Calculated properties

When LuCuF2Cl2 (P4mm) is calculated with PBE+rVV10L, the calculated smallest direct gap is 1.730 eV.
When Ta3NaO8 (Pmmn) is calculated with HSEsol, the calculated smallest direct gap is 4.606 eV.
We ran GW (G0W0 from PBE) on Al2S3 (Cc) (-4.5% biaxial strain in the (001) plane) and found that its calculated smallest direct gap is 4.146 eV. Measurements on unstrained Al2S3 (P61) find a band gap of 4.1 eV.
When magnesium telluride (MgTe) (P6_3mc) (+3% [11-20] uniaxial strain, lateral dimensions fixed) is calculated with r2SCAN+D3(BJ), the calculated smallest direct gap is 2.990 eV. In the lab, unstrained MgTe (zincblende, F-43m) shows a band gap of 3.4 eV (direct, low temperature).
When cubic calcium titanium oxide (+2% equibiaxial strain in (001)) is calculated with GW (G0W0 from PBE), the calculated smallest direct gap is 3.655 eV. When unstrained CaTiO3 (orthorhombic perovskite, Pnma) is measured, the smallest direct gap is 3.5 eV (Gamma-Gamma, approximate).
When ordered AlTe0.5Se0.25S0.25 (P3m1) (in the unit cell of Ga4Te2SeS) is calculated with HSE06@PBE, the calculated smallest direct gap is 1.683 eV.
We ran PBE on CuLiB2C2 (P-3m1) and found that its calculated smallest direct gap is 1.046 eV.
We ran PBE0@PBE on HgZnS2 (P63mc) and found that its calculated smallest direct gap is 2.056 eV.
We ran PBE on GaIn5P6 (Pm) (-4.5% [010] uniaxial strain, lateral dimensions fixed) and found that its calculated smallest direct gap is 0.790 eV.
We ran PBEsol on SnGe3Si2N8 (Pm) (+0.8% uniaxial strain along [100]) and found that its calculated smallest direct gap is 2.153 eV.
We ran HSE06 on a sheet of molybdenum disulphide (MoS2) (uniaxial ε = +3% along the shortest lattice translation) and found that its calculated smallest direct gap is 2.006 eV.
We ran HSE06@PBE on ZnS (P63/mmc) and found that its calculated smallest direct gap is 2.625 eV. When ZnS (zincblende, F-43m) is measured, the band gap is 3.8 eV (direct).
We ran PBE on BiScO3 (P6_3/mmc) and found that its calculated smallest direct gap is 1.834 eV.
We ran PBE0 on Ca3HfTiO7 (I4mm) and found that its calculated smallest direct gap is 4.335 eV.
When GeCN2O (P2_1) (sheared by +2.25% between the [100] and [010] axes) is calculated with HSE06@PBE, the calculated smallest direct gap is 5.742 eV.
When WMoS4 (Pm) (+1% biaxial strain in the (001) plane, other dimensions held) is calculated with HSE06@PBE, the calculated smallest direct gap is 2.121 eV. When unstrained WMoS4 (alloy, P63/mmc) is measured, the smallest direct gap is 1.85 eV (photoluminescence).